Experiment gives Ba2BiTaO6 (R-3) a band gap of 3.2 eV (film, 40 nm, optical absorption). evGW0@PBEsol predicts that rhombohedral double perovskite Ba2BiTaO6 has a calculated band gap of 3.69 eV.
PBEsol gives Mn2Co3PtNi2 (space group #25) a formation energy of -0.03 eV per atom.
HSE06 predicts that HfZrIr2Co2In2 (space group #115) has a formation energy of -0.72 eV per atom.
r2SCAN predicts that K5LiSbAs (space group #160) has a formation energy of -0.54 eV per atom.
MACE-MPA-0+D3(BJ) (machine-learned potential) predicts that C7H10O5 (space group P1) (at 2 GPa) (remark: doubtful: it relaxed to a cell whose proportions differ from the given one's by over 8%) has a lowest optical phonon at the zone centre (negative if imaginary) of 88.68 cm⁻¹.
r²SCAN+D3(BJ) gives CdAs2 (space group #98) a median energy of the optical transitions of 3.351 eV.
rSCAN gives RbNaMnH6 (space group #216) (using the KNaMnH6 cell parameters) a largest spin moment on one atom of 3.046 μB.
LDA gives SnVS3Se (space group Pm) (remark: doubtful: it includes the strain energy of another functional's geometry) a formation energy of -0.59 eV per atom.